Computed values

rhombohedral In₇P₂As₂Sb₃ (R3m, No. 160) (under uniaxial strain of -2.4% in the [0001] direction) was studied in DFT-r2SCAN (remark: without LO-TO splitting), where its ω_max(Γ) equals 315 1/cm.
Within DFT (LDA), tetragonal ZnAlBO₄ (I4̄, No. 82) is found to have a cell volume per atom of 9.9 Å3/atom.
Within DFT (LDA), GeAs4STe6 (P-3m1) is found to have a lowest zone-centre optic mode frequency (negative when imaginary) of 18.29 1/cm.
Within DFT-PBEsol, orthorhombic MgZnTe₂ (Pmn2₁, No. 31) is found to have an average ε∞ of 7.090 and a mean long-wavelength refractive index of 2.663.
Nb3V3C5N (P4/mmm) was studied in r²SCAN+D3(BJ), where its density of states N(E) averaged over approximately EF ± 0.4 eV equals 0.548 states/eV per atom.
Within MACE-MPA-0 (machine-learned potential), tetragonal Zr₂NbIn (P4/mmm, No. 123) is found to have a compression modulus of 101 GPa.
Within MACE-MPA-0 (machine-learned potential), tetragonal zirconium germanate (I4₁/amd, No. 141) is found to have a single-crystal elastic constant C44 of 79.37 GPa, a Poisson's ratio from the Hill-averaged bulk and shear moduli of 0.321, an isotropic aggregate VP of 7.503 km/s, a polycrystalline transverse sound velocity of 3.854 km/s and a ΘD (elastic) of 558.0 K.
LiNbPtZn (F-43m) was studied in DFT-PBEsol, where its ΔHf equals -0.46 eV atom⁻¹.
Within DFT-r2SCAN, orthorhombic TaMo₂N₃ (Amm2, No. 38) is found to have a ΔHf of -0.71 eV atom⁻¹.
Within DFT-PBEsol, tetragonal Ga₄P₂AsSb (P4̄2m, No. 111) is found to have a ΘD (elastic) of 345.3 K.
Within PET-OMAD-S (machine-learned potential), tetragonal PtAu₄ (I4/m, No. 87) ((100) biaxial strain, ε = +1.5%) is found to have a lowest zone-centre optic mode frequency (negative when imaginary) of 81.86 1/cm.
Within DFT-HSE06, trigonal In₂AlNSb₂ (P3m1, No. 156) is found to have a cell volume per atom of 25.8 Å3/atom.
cubic In₃Au₄Sn (Im3̄m, No. 229) was studied in DFT-HSE06, where its computed energy gap equals 0.00 eV.
Within optB88-vdW, orthorhombic Ti₂Rh₄SiGe (Cmmm, No. 65) ((001) biaxial strain, ε = +0.75%) is found to have a density of states N(E) averaged over approximately EF ± 0.2 eV of 0.440 states/eV per atom.
rhombohedral La₂CuAg (R3m, No. 160) was studied in mBEEF (remark: doubtful: it includes the strain energy of another functional's geometry), where its ΔHf equals -0.09 eV atom⁻¹.
tetragonal CdAl₂Te₄ (I422, No. 97) was studied in PET-OMAD-S (machine-learned potential), where its single-crystal elastic constant C11 equals -58.55 GPa, its single-crystal elastic constant C12 equals 120.1 GPa, its single-crystal elastic constant C13 equals 20.65 GPa, its single-crystal elastic constant C33 equals 78.83 GPa and its single-crystal elastic constant C44 equals 8.85 GPa.
tetragonal BePbGe₂P₄ (I4̄, No. 82) (keeping the BeCdGe₂P₄ lattice) was studied in r²SCAN+D3(BJ), where its density of states N(E) averaged over approximately EF ± 0.2 eV equals 0.456 states/eV per atom.
cubic KRbNaInF₆ (F4̄3m, No. 216) was studied in N12-SX, where its cell volume per atom equals 16.2 Å3/atom.
Within r²SCAN+D3(BJ), Sr2V2O7 (C2/m) is found to have a total (electronic + ionic) dielectric constant of 8.3.
Within PET-OMat-S (machine-learned potential), tetragonal Co₂Pt₃Cu (P4/mmm, No. 123) is found to have a cell volume per atom of 13.6 Å3/atom.
tetragonal Ta₂Pb (I4/mmm, No. 139) was studied in PET-MAD-S 1.6 (machine-learned potential), where its cell volume per atom equals 19.8 Å3/atom.
GaInNAs (Pmn21) was studied in optB88-vdW (remark: doubtful: it includes the strain energy of another functional's geometry), where its ΔHf equals -0.16 eV atom⁻¹.
Experimentally, unstrained HfGeO4 (I41/a) has a volume of 10.34 Å³/atom (diffraction). Within DFT-PBEsol, HfGeO4 (I41/a) (+2.4% biaxial strain in the (001) plane) is found to have a cell volume per atom of 10.6 Å3/atom.
Within revTPSS, orthorhombic Mg₂Cd₂ZnS₅ (Imm2, No. 44) (remark: doubtful: it includes the strain energy of another functional's geometry) is found to have a ΔHf of -0.96 eV atom⁻¹.
tetragonal SiGe₃S₈ (I4̄2m, No. 121) was studied in HISS+SOC, where its computed energy gap equals 2.76 eV.
Within WC, BeAg2GeS4 (I-4) is found to have an effective mass of electrons of 0.19 m0.
Within DFT-r2SCAN, In4Ga3P3As4 (R3m) (+3% uniaxial strain along [0001]) (remark: without LO-TO splitting) is found to have an ω_max(Γ) of 346 1/cm.
Within AM05, MgZn2Se3 (Imm2) is found to have a cell volume per atom of 23.9 Å3/atom.
Within EV93, monoclinic AlGaP₂O₈ (Cm, No. 8) is found to have an average ε∞ of 2.909 and a mean long-wavelength refractive index of 1.706.
Within DFT-PBEsol, rhombohedral barium hexafluorosilicate (R3̄, No. 148) is found to have a total (electronic + ionic) dielectric constant of 8.5.
Within PET-MAD-S 1.6 (machine-learned potential), Zr6RuAlC4 (P-6m2) is found to have a single-crystal elastic constant C44 of 83.50 GPa, a Poisson's ratio from the Hill-averaged bulk and shear moduli of 0.237, an isotropic aggregate VP of 6.693 km/s, a polycrystalline transverse sound velocity of 3.931 km/s and a ΘD (elastic) of 521.4 K.
orthorhombic HgSiTe (Pmmn, No. 59) (keeping the HgSiSe lattice) was studied in DFT-PBEsol, where its mean nearest-neighbour (NN) spacing equals 2.679 angstrom and its average Te-site bond length (5 nearest neighbors) equals 2.744 angstrom.